DFT results

Crystal	Space group	Case	Functional	Result	measured
PtCo9Al2	P-3m1	at 2.5 GPa	PBEsol	length of lattice vector a 3.964 Å; unit-cell edge length c 9.802 Å; crystal density 9.706 g/cc; average distance from each atom to its closest neighbor 2.369 Å; ⟨dNN⟩ (Pt site, 14-fold coordination) 2.609 Å	-
cohenite (Fe3C)	-	-2% [001] uniaxial strain	PBE	length of lattice vector a 5.077 Å; unit-cell parameter b 6.797 Å; unit-cell edge length c 4.412 Å; crystal density 7.832 g/cc; average distance from each atom to its closest neighbor 1.977 Å; shortest bond length from C to its first coordination sphere 1.963 Å	Fe3C (Pnma): a = 5.084, b = 6.75, c = 4.515 Å (220 K, diffraction, on the paper's own axes); unstrained Fe3C (Pnma): density = 7694 kg/m³ (298 K)
PtCu	P4/mmm	-	PBEsol	length of lattice vector a 2.728 Å; unit-cell edge length c 3.569 Å; crystal density 16.17 g/cc; average distance from each atom to its closest neighbor 2.628 Å; shortest bond length from Pt to its first coordination sphere 2.628 Å; longest center-to-vertex distance in the Pt coordination polyhedron 2.728 Å	PtCu (hongshiite, R-3m): density = 15.75 g/cm³
LaNiO3	Pm-3m	at 3 GPa	PBEsol	length of lattice vector a 3.764 Å; crystal density 7.649 g/cc; average distance from each atom to its closest neighbor 2.038 Å	LaNiO3 (rhombohedral, R-3c) at ambient pressure: density = 7.219 g/cm³
tetragonal SrSnO3	-	+2.25% [001] uniaxial strain	PBEsol	length of lattice vector a 5.633 Å; unit-cell edge length c 8.440 Å; crystal density 6.307 g/cc; average distance from each atom to its closest neighbor 2.170 Å; shortest bond length from O to its first coordination sphere 2.049 Å; longest center-to-vertex distance in the O coordination polyhedron 2.110 Å	unstrained SrSnO3 (perovskite, Pnma): density = 6.434 g/cm³ (from unit-cell volume)
CdZnV4O8	F-43m	-	LDA	length of lattice vector a 8.292 Å; crystal density 5.935 g/cc; average distance from each atom to its closest neighbor 1.949 Å	-
WMoCo6	P-6m2	+0.5% biaxial strain in the (0001) plane	PBEsol	length of lattice vector a 5.076 Å; unit-cell edge length c 4.032 Å; crystal density 11.69 g/cc; average distance from each atom to its closest neighbor 2.477 Å; shortest bond length from W to its first coordination sphere 2.520 Å; longest center-to-vertex distance in the W coordination polyhedron 2.538 Å	-
defect chalcopyrite CdGa2Se4	-	biaxially strained by -1.5% in the (001) plane	PBE	length of lattice vector a 5.781 Å; unit-cell edge length c 11.16 Å; crystal density 5.057 g/cc; average distance from each atom to its closest neighbor 2.484 Å; shortest bond length from Cd to its first coordination sphere 2.673 Å; longest center-to-vertex distance in the Cd coordination polyhedron 2.673 Å	unstrained CdGa2Se4 (I-4): a = 5.743, c = 10.756 Å (structure refinement), density = 5.326 g/cm³ (X-ray diffraction)
ZrBr2	-	nanosheet	r2SCAN	length of lattice vector a 3.491 Å; unit-cell parameter b 6.484 Å; average distance from each atom to its closest neighbor 2.763 Å; thickness t measured between outermost atomic centres 4.097 Å	-
hcp Co	P63/mmc	-	PBEsol	length of lattice vector a 2.454 Å; unit-cell edge length c 3.961 Å; crystal density 9.472 g/cc; average distance from each atom to its closest neighbor 2.435 Å; shortest bond length from Co to its first coordination sphere 2.435 Å; longest center-to-vertex distance in the Co coordination polyhedron 2.454 Å	a = 2.507 Å (hcp, bulk), density = 8.71 g/cm³ (288 to 293 K)
TiMoAl6	P4/mmm	-	PBE	length of lattice vector a 3.814 Å; unit-cell edge length c 8.484 Å; crystal density 4.114 g/cc; average distance from each atom to its closest neighbor 2.697 Å; shortest bond length from Al to its first coordination sphere 2.697 Å; longest center-to-vertex distance in the Al coordination polyhedron 2.861 Å	-
ordered Sn0.5Ge0.5Te	R-3m	biaxially strained by +0.8% in the (0001) plane	r2SCAN	length of lattice vector a 4.393 Å; unit-cell edge length c 21.29 Å; crystal density 6.251 g/cc; average distance from each atom to its closest neighbor 3.062 Å; shortest bond length from Ge to its first coordination sphere 3.028 Å; longest center-to-vertex distance in the Ge coordination polyhedron 3.028 Å	-